We ran PBE+D3 on K2NiF4-type Sr₂TiO₄ (remark: without LO-TO splitting) and found that its highest phonon wavenumber at q = 0 (without LO–TO splitting) is 551 cm⁻¹. Measurements on it find a highest zone-centre phonon of 578 cm⁻¹ (powder, Raman).
We ran r2SCAN+D4 on Cu₂SnS₃ [Cc, No. 9] and found that its calculated band gap is 0.00 eV.